First-principles data

BaLa2Zn2 (space group Cmmm), on the lattice of BaCa2Zn2 by HSE06 hybrid DFT → DOS near E_F (about ±0.2 eV) 1.330 states/eV per atom
InGa2 (space group I4/mmm, no. 139), on the lattice of InSn2 by rMS-RPBEl (remark: doubtful) → DOS near E_F (about ±0.2 eV) 0.556 states/eV per atom, average v_F 8.755 10⁵ m/s
Fe3Ge (space group Fm-3m, no. 225), +3% biaxial strain in the (110) plane by r2SCAN meta-GGA → DOS near E_F (about ±0.2 eV) 0.671 states/eV per atom, average v_F 3.939 10⁵ m/s, spin polarisation of the electronic states near the Fermi level -46.31 %, largest local magnetic moment (spin contribution) 2.761 μB, elastic strain energy 9.123 meV atom⁻¹, average in-plane stress (tensile positive) 3.567 GPa [measured: unstrained Fe3Ge (Pm-3m): ordered moment = 2.2 μB (for Fe, magnetization and Mossbauer spectroscopy)]
InGa2BAs4 (space group R3m, no. 160), -2.4% biaxial strain in the (0001) plane, other dimensions held by DFT-LDA → DOS near E_F (about ±0.2 eV) 0.035 states/eV per atom
LaPt4Al3 (space group R-3m, no. 166), +2.25% biaxial strain in the (11-20) plane, other dimensions held by r²SCAN+SOC → DOS near E_F (about ±0.2 eV) 0.257 states/eV per atom
Zr2Ni2Sn (space group Cmmm), +1.5% biaxial strain in the (010) plane by HSE06 hybrid DFT → DOS near E_F (about ±0.2 eV) 0.469 states/eV per atom, elastic strain energy 6.035 meV atom⁻¹, average in-plane stress (tensile positive) 3.501 GPa
Ti3VC2N2 (space group Cmmm, no. 65) by HSE06 hybrid DFT → DOS near E_F (about ±0.2 eV) 0.363 states/eV per atom
Mo2Ru3Ag2Rh (space group Amm2, no. 38) by r²SCAN+SOC → DOS near E_F (about ±0.2 eV) 0.694 states/eV per atom
LaCuSb (space group P63/mmc) by HSE06 hybrid DFT → DOS near E_F (about ±0.2 eV) 0.726 states/eV per atom
Mg3RhGa2 (space group Immm, no. 71), +2% uniaxial strain along [100] by HSE06 hybrid DFT (remark: doubtful: it relaxed to a cell whose proportions differ from the given one's by over 8%) → DOS near E_F (about ±0.2 eV) 0.377 states/eV per atom, elastic strain energy 1.472 meV atom⁻¹, uniaxial stress (tension positive) 0.950 GPa
Zr2Zn2GaSn (space group P-6m2), on the lattice of Zr2Zn2GaAl by HSEsol → DOS near E_F (about ±0.2 eV) 0.212 states/eV per atom
NbCdI4 (space group C2/m) by vdW-DF2 → DOS near E_F (about ±0.2 eV) 0.841 states/eV per atom
NbMo3 (space group P42/mmc) by DFT-LDA → DOS near E_F (about ±0.2 eV) 0.754 states/eV per atom
GeSi5C2 (space group Amm2, no. 38) by HSE06 hybrid DFT → DOS near E_F (about ±0.2 eV) 0.040 states/eV per atom
ZrAl2Ga (space group P4/mmm, no. 123) by DFT-LDA → DOS near E_F (about ±0.2 eV) 0.456 states/eV per atom, average v_F 7.211 10⁵ m/s
Cu2HfAs2 (space group P-3m1, no. 164) by DFT-LDA → DOS near E_F (about ±0.2 eV) 0.152 states/eV per atom
CaCu5Si (space group P4/mmm, no. 123) by HSE12s → DOS near E_F (about ±0.2 eV) 0.261 states/eV per atom
LaAuAl (space group P-62m, no. 189), on the lattice of LaNiAl by HSE06 hybrid DFT (remark: doubtful) → DOS near E_F (about ±0.2 eV) 0.276 states/eV per atom
Heusler ScPd2In (space group Fm-3m, no. 225), on the lattice of TiPd2In by optB88-vdW → DOS near E_F (about ±0.2 eV) 0.495 states/eV per atom, average v_F 6.408 10⁵ m/s
VTl2F4 (space group I4/mmm) by r2SCAN meta-GGA → DOS near E_F (about ±0.2 eV) 0.177 states/eV per atom, spin polarisation of the electronic states near the Fermi level 81.07 %, largest local magnetic moment (spin contribution) 2.369 μB
Ag2ZnIn (space group I-4m2, no. 119) by DFT-LDA → DOS near E_F (about ±0.2 eV) 0.319 states/eV per atom, average v_F 9.343 10⁵ m/s
ScHf4Cu (space group P4/mmm) by MS0 → DOS near E_F (about ±0.2 eV) 1.089 states/eV per atom
Ti2PtIn (space group P4/mmm) by r2SCAN meta-GGA → DOS near E_F (about ±0.2 eV) 1.081 states/eV per atom, average v_F 3.477 10⁵ m/s
D019 YMg3 by r²SCAN+SOC → DOS near E_F (about ±0.2 eV) 0.750 states/eV per atom